Crystal & Symmetry & Method & Compression modulus [GPa] & experiment \\
\hline
BeHg₂Se₂Te & Imm2 & r2SCAN meta-GGA & 53 & - \\
La₂ZnPtO₆ & R-3 & GGA-PBEsol & 169 & - \\
ZnIn₂SnN₄ & I-42m & DFT-LDA & 144 & - \\
B2 RuAl & Pm-3m & GGA-PBEsol & 221 & bulk modulus 208 GPa (polycrystal, experimental column of Table 8) \\
Li2CdSnTe3Se & Cm & MACE-MPA-0 (machine-learned potential) & 25 & - \\
Cu₄As & I4/m & HSE06 hybrid DFT & 117 & - \\
CoNi3Cu2Sn2 & Fmmm & MACE-MPA-0 (machine-learned potential) & 143 & - \\
Mg2LaAg & F-43m & DFT-LDA & 56 & - \\